DFT results

tetragonal BiScO2S (I4mm) / MACE-MPA-0+D3(BJ) (machine-learned potential) / formation energy -2.14 eV per atom
monoclinic ordered PbS0.5Se0.5 (C2/m) / rSCAN / formation energy -0.68 eV per atom
orthorhombic barium titanium ruthenium oxide Ba2TiRuO6 (Pmm2) / DFT (PBE) (remark: doubtful: it includes the strain energy of another functional's geometry) / formation energy -2.41 eV per atom
spinel trisilicon tetranitride / MS2 (remark: doubtful: it includes the strain energy of another functional's geometry) / formation energy -0.96 eV per atom [measured: formation enthalpy = -776 kJ/mol (powder, oxide melt drop solution calorimetry)]
rhombohedral iridium cobalt silicide IrCo3Si4 (R3) / DFT (r2SCAN) / formation energy -0.50 eV per atom
rhombohedral ordered Al0.5In1.5O3 (R-3), ordering with R3 symmetry, 12% of pairs unlike / revTPSS (remark: doubtful: it includes the strain energy of another functional's geometry) / formation energy -1.90 eV per atom
PbSrSn2O6 (P4mm) / DFT (PBE) / formation energy -1.74 eV per atom
monoclinic ZrGe4SiN8 (C2/m) / rev-vdW-DF2 / formation energy -0.38 eV per atom
monoclinic Ga6As5Sb (Cm) / DFT (PBE) (remark: doubtful: it includes the strain energy of another functional's geometry) / formation energy -0.28 eV per atom
hexagonal indium(III) nitride / PET-OMat-S+D3(BJ) (machine-learned potential) / formation energy -0.05 eV per atom [measured: formation enthalpy = -21 kJ/mol, or -0.109 eV/atom (wurtzite, 298 K)]
Sn2Si3Ge5 (I-4m2) / LAK / formation energy 0.10 eV per atom
monoclinic titanium vanadium oxide TiV3O8 (P2/m) / DFT (PBEsol) / formation energy -2.62 eV per atom